Simulation summary

rock-salt ScN (space group Fm3̄m)
functional: GGA-PBE
remark: without LO-TO splitting
highest optical phonon frequency at Γ: 283 1/cm
experiment: ScN (Fm-3m): highest zone-centre phonon = 340.7 cm⁻¹ (film, spectroscopic ellipsometry)

tetragonal CaMnO₂ (space group I4₁/amd)
functional: DFT-LDA
total magnetic moment per atom: 0.00 Bohr magnetons per atom

monoclinic ordered Si₀.₅Ge₀.₁₂₅Sn₀.₃₇₅ (space group P2)
functional: DFT-LDA
remark: without LO-TO splitting
highest optical phonon frequency at Γ: 428 1/cm

GeSi5C6 (space group P3m1)
functional: GGA-PBEsol
softest optical mode frequency at q = 0 (negative if unstable): 119.8 1/cm
average electronic part of the relative permittivity: 7.313
orientationally averaged refractive index in the long-wavelength limit: 2.704
linear birefringence (e-ray index minus o-ray index): 0.053

rhombohedral PbZnSTe (space group R3m)
functional: r²SCAN
V/N: 30.8 Å³ per atom

Na2FeGe2O6 (space group Fdd2)
functional: PBE+U
maximum local spin moment: 3.710 μB

trigonal Sn₄PbGe₃ (space group P3m1)
functional: rSCAN
mean density of states in a window of roughly ±0.2 eV centred on E_F: 0.127 states/eV per atom

TaWS2Se2 (space group P-6m2)
functional: r²SCAN
mean density of states in a window of roughly ±0.2 eV centred on E_F: 0.415 states/eV per atom

tetragonal HfSiO₄ (space group I4̄m2)
functional: mBJ
calculated bandgap: 5.40 eV
experiment: HfSiO4 (amorphous): band gap = 6.0 eV

monoclinic ordered CuIn₀.₇₅Al₀.₂₅O₂ (space group P2/m)
functional: MACE-MPA-0 (machine-learned potential)
Hill shear modulus: 41.03 GPa
E_Hill: 111.1 GPa
Hill-averaged Poisson ratio: 0.353
aggregate compressional wave velocity V_P: 5.545 km/s
transverse elastic wave velocity in the polycrystal: 2.640 km/s
Debye temperature Θ_D from the average sound velocity: 373.3 K

rock-salt YbS (space group Fm3̄m)
functional: PBE+SOC
V/N: 21.4 Å³ per atom
experiment: volume = 22.87 Å³/atom (diffraction)

Na2O (space group Pn-3m)
functional: GGA-PBEsol
mass density: 1.636 g/cm^3
average nearest-neighbour interatomic distance: 2.170 Å
unit cell dimension a: 5.011 Å
average Na-site bond length (2 nearest neighbors): 2.170 Å
experiment: Na2O (Fm-3m): density = 2.36 g/cm³